PBEsol predicts that Ca2SF2 in P-3m1 has an atomic volume of 16.9 Å3/atom.
PET-MAD-S 1.6+D3(BJ) (machine-learned potential) gives rhombohedral Cd<sub>4</sub>Mg<sub>2</sub>S<sub>7</sub>Zn in R3m an atomic volume of 23.3 Å3/atom.
r²SCAN+rVV10 predicts that rhombohedral GaSb<sub>3</sub>Se<sub>4</sub>Te<sub>2</sub> in R3m has a heat of formation of -0.23 eV atom⁻¹.
r²SCAN+D3(BJ) predicts that orthorhombic S<sub>8</sub>Ta<sub>2</sub>VW in Pmm2 has a heat of formation of -1.17 eV atom⁻¹.
TASK gives Ge in P43212 (+3% biaxial strain in the (001) plane, other dimensions held) a calculated VBM–CBM gap of 0.71 eV.
PBEsol predicts that monoclinic Cd<sub>2</sub>HgMgTe<sub>4</sub> in Cm has a hole effective mass (harmonic mean over directions) of 0.156 m₀, a G<sub>H</sub> of 12.85 GPa, an E<sub>Hill</sub> of 34.81 GPa, a highest Γ-point phonon frequency of the simulation cell of 249.2 cm-1, a Poisson's ratio ν<sub>H</sub> in the Hill approximation of 0.354 and a polycrystalline longitudinal sound velocity of 3.119 km/s.
r²SCAN+D3(BJ) predicts that trigonal Cl<sub>2</sub>Mg<sub>2</sub>S in P-3m1 has a lowest ω<sub>opt</sub>(Γ) (< 0 if imaginary) of 101.4 cm-1, an isotropic average of the lattice thermal conductivity tensor at 300 K of 6.514 W/(m·K), a κ<sub>ph</sub>(300 K) perpendicular to the c axis of 9.039 W/(m·K) and a directionally averaged lattice thermal conductivity at 300 K without isotope scattering of 6.649 W/(m·K).
PBEsol gives rhombohedral CsPSr in R-3m (remark: without LO-TO splitting) a highest phonon wavenumber at q = 0 (without LO–TO splitting) of 224 cm-1.
r2SCAN predicts that monoclinic CGe<sub>2</sub>Si<sub>4</sub>Sn in Cm ((001) biaxial strain, ε<sub>∥</sub> = -4.5%, ε<sub>⊥</sub> = 0) has an E<sub>strained</sub> − E<sub>unstrained</sub> of 53.94 meV atom⁻¹ and an average of the two in-plane principal stresses (tension taken as positive) of -11.08 GPa.
r2SCAN predicts that orthorhombic HTa in Cccm has an electronic density of states near the Fermi level (within about 0.2 eV) of 0.220 states/eV per atom, a mean magnitude of the group velocity on the Fermi surface of 6.803 10⁵ m/s, a G<sub>H</sub> of 76.88 GPa, an E<sub>Hill</sub> of 206.1 GPa, a Poisson's ratio ν<sub>H</sub> in the Hill approximation of 0.341 and a polycrystalline longitudinal sound velocity of 4.640 km/s.
HSE06 predicts that tetragonal AuCu<sub>2</sub>Y<sub>3</sub> in P4/mmm has a heat of formation of -0.48 eV atom⁻¹.
rVV10 predicts that Ge2S3Se in Pm (remark: without LO-TO splitting) has a highest phonon wavenumber at q = 0 (without LO–TO splitting) of 343 cm-1.
MACE-MPA-0 (machine-learned potential) predicts that orthorhombic AsBa<sub>4</sub>BiO<sub>8</sub> in Cmmm (-1.5% [100] uniaxial strain) has an atomic volume of 17.4 Å3/atom.
r2SCAN predicts that monoclinic O<sub>8</sub>P<sub>2</sub>SnSr in C2/m has a Sn-site bond length averaged over the 6 nearest neighbours of 2.040 angstrom.
In experiments on unstrained BaCu3O4 (Cmmm), the volume is 14.97 Å³/atom (diffraction). PET-OMat-S (machine-learned potential) predicts that BaCu3O4 in Cmmm (+2% biaxial strain in the (010) plane) has an atomic volume of 16.0 Å3/atom.
r2SCAN predicts that hexagonal GeHf<sub>2</sub>N in P6<sub>3</sub>/mmc has a lowest ω<sub>opt</sub>(Γ) (< 0 if imaginary) of 63.83 cm-1.
In the lab, ZnGa2Se4 (defective stannite, I-42m) shows a band gap of 2.44 eV (single crystal, 0 K, temperature-dependent optical absorption). HSE06 gives ZnGa2Se4 in P-42m a calculated smallest direct gap of 2.180 eV.
PET-OMat-S (machine-learned potential) predicts that hexagonal CuPY in P-62m has a lowest ω<sub>opt</sub>(Γ) (< 0 if imaginary) of 57.12 cm-1.
r2SCAN gives triclinic O<sub>12</sub>Pb<sub>3</sub>Sr<sub>4</sub>Zr in P-1 (under biaxial strain of +1.6% in the (010) plane) an E<sub>strained</sub> − E<sub>unstrained</sub> of 5.094 meV atom⁻¹ and an average of the two in-plane principal stresses (tension taken as positive) of 3.445 GPa.
vdW-DF-cx gives PbLaAgSeTe2 in Cmcm a calculated smallest direct gap of 1.099 eV.
r²SCAN+rVV10 predicts that trigonal HInSnSr in P3m1 (remark: doubtful: it includes the strain energy of another functional's geometry) has a heat of formation of -0.51 eV atom⁻¹.
AM05 gives tetragonal Ir<sub>6</sub>RuTi in P4/mmm a heat of formation of -0.34 eV atom⁻¹.
rev-vdW-DF2 predicts that tetragonal CuIn<sub>4</sub>Rh<sub>3</sub> in P4/mmm has an electronic density of states near the Fermi level (within about 0.2 eV) of 0.418 states/eV per atom.
PBEsol predicts that rhombohedral Co<sub>3</sub>MoSi<sub>4</sub> in R3 has an atomic volume of 11.7 Å3/atom.